PBEsol gives orthorhombic WP2 (tungsten diphosphide) (Cmc21) an average volume per atom of 15 Å³/atom. In the lab, it shows a volume of 14.64 Å³/atom (diffraction).
SevenNet-0 (machine-learned potential) gives θ-alumina an average volume per atom of 10 Å³/atom. In experiments on it, the volume is 9.37 Å³/atom (diffraction).